Computed values

With HSE12s, we obtain for In5Sn (C2/m, No. 12) a cell volume per atom of 27 Å³/atom. With GFN1-xTB (tight binding), we obtain for V4NbC4 (I4/m) a cell volume per atom of 9 Å³/atom. With MS1, we obtain for ZnLaYAl (F-43m, No. 216) a cell volume per atom of 25 Å³/atom. With PBEsol, we obtain for HfPtSi (F-43m, No. 216) (at 10 GPa) a cell volume per atom of 17 Å³/atom. Measurements on HfPtSi (Pnma) at ambient pressure find a volume of 15.91 Å³/atom (diffraction). Calculations on Y2C electride (R-3m, No. 166) with LDA yield a cell volume per atom of 21 Å³/atom. When it is measured, the volume is 22.71 Å³/atom (diffraction). Calculations on rutile GeO2 with rigid-ion Morse (force field) yield a cell volume per atom of 9 Å³/atom. As measured, it has a volume of 9.26 Å³/atom (diffraction). With r²SCAN+D3(BJ), we obtain for cubic GaSb (at 4.5 GPa) a cell volume per atom of 27 Å³/atom. Calculations on ZnSe (P3m1, No. 156) (+3% biaxial strain in the (0001) plane) with PBEsol yield a cell volume per atom of 23 Å³/atom. In the lab, unstrained ZnSe (F-43m) shows a volume of 22.55 Å³/atom (diffraction).